| crystal | space group | case | theory | remark | intrinsic resistivity at 300 K [μΩ-cm] | experimental value |
|---|---|---|---|---|---|---|
| ZrWGe<sub>2</sub>Si<sub>2</sub> | P4mm | - | r2SCAN | - | 21.4 | - |
| RuCu<sub>3</sub>Al<sub>4</sub> | Cmmm | - | PBEsol | - | 17.3 | - |
| Ti<sub>2</sub>TaAl<sub>3</sub> | Cmmm | - | PBEsol | - | 20.6 | - |
| rocksalt tantalum monocarbide | Fm-3m | uniaxially strained by +4.5% along [110] | PBEsol | - | 17.7 | unstrained TaC (Fm-3m): resistivity = 25 μΩ cm (298 K) |
| TaNbCN | P6<sub>3</sub>mc | - | PBEsol | - | 20.8 | - |
| MgSc<sub>3</sub>Cu<sub>2</sub> | P4/mmm | constrained to the MgSc<sub>3</sub>Ru<sub>2</sub> lattice | r2SCAN | - | 34.2 | - |
| V2CGe | R3m | - | PBEsol | - | 21.0 | V2CGe (P63/mmc): resistivity = 21 μΩ cm (295 K) |
| MgYAu2 | Fm-3m | - | PBEsol | doubtful: two programs disagree under PBEsol | 16.6 | - |
| Ta3Ru | Pm-3n | on the lattice of Mo3Ru | r2SCAN | - | 17.4 | - |
| Cu<sub>4</sub>Pt | C2/m | - | r2SCAN | - | 3.0 | - |
| Sr2PdCuN | P4/mmm | - | PBEsol | doubtful | 54.2 | - |
| BaGa<sub>4</sub>Zn<sub>3</sub> | P4/mmm | - | PBEsol | - | 25.0 | - |
| CoCuIn<sub>3</sub> | P3m1 | (11-20) plane strained biaxially by +3% | r2SCAN | - | 12.7 | - |
| RuNi<sub>2</sub>Cu | P-6m2 | - | PBEsol | - | 9.1 | - |
| V<sub>2</sub>ZnN | R-3m | constrained to the Ti<sub>2</sub>ZnN lattice | r2SCAN | - | 40.2 | - |
| PdCu<sub>4</sub>Sn | F-43m | - | PBEsol | - | 18.8 | - |
| La<sub>4</sub>P<sub>3</sub>Se | I4/mmm | - | PBEsol | - | 24.1 | - |
| YRhBC | P4/nmm | - | r2SCAN | - | 14.5 | - |
| trigonal barium silicide | - | uniaxially strained by -2.4% along [11-20] | PBEsol | - | 26.6 | - |
| WNbSi | Pmmn | - | PBEsol | - | 30.0 | - |
| WNi<sub>2</sub> | Immm | - | r2SCAN | - | 15.2 | - |
| Zr<sub>6</sub>CSb | R-3 | constrained to the Ti<sub>6</sub>CSb lattice | PBEsol | - | 76.6 | - |
| Zr<sub>2</sub>InS | R3m | - | r2SCAN | - | 47.6 | - |
| WRh<sub>2</sub> | Immm | - | PBEsol | - | 19.2 | - |
| MgY<sub>2</sub>Cu | P4/mmm | - | r2SCAN | doubtful | 31.1 | - |
| TiMo<sub>7</sub> | Cmmm | - | r2SCAN | - | 5.8 | - |
| SrY<sub>2</sub>P | R-3m | - | r2SCAN | - | 75.7 | - |
| Hf4CN3 | P-3m1 | on the lattice of Nb4CN3 | r2SCAN | - | 17.8 | - |
| V<sub>2</sub>MoAl | P4<sub>2</sub>/mmc | - | PBEsol | doubtful | 135.6 | - |
| TiPdB | P-3m1 | - | r2SCAN | - | 7.9 | - |
| SrNiGa<sub>3</sub> | I4mm | - | r2SCAN | - | 18.9 | - |
| La<sub>2</sub>Zn<sub>2</sub>I | P-6m2 | - | PBEsol | - | 80.5 | - |